DFT results

[rev-vdW-DF2] hexagonal hafnium monocarbide [P63/mmc], in the HfN lattice (remark: doubtful): ⟨vF⟩ = 4.599 10⁵ m/s
[r2SCAN] hexagonal AlTaW [P-6m2]: volume per atom = 17 A^3/atom
[PET-MAD-S 1.6 (machine-learned potential)] osbornite (titanium mononitride), ε_[111] = -0.75%, uniaxial: volume per atom = 10 A^3/atom; vs observed: unstrained TiN (Fm-3m): volume 9.51 Å³/atom (diffraction)
[PBE] monoclinic MoP4Ta2V [Pm], ε_[010] = -1%, uniaxial: mean density of states in a window of roughly ±0.2 eV centred on EF = 0.387 states/eV per atom, total energy per atom referenced to zero strain = 0.983 meV atom⁻¹, σ_uniaxial (tensile > 0) = -1.985 GPa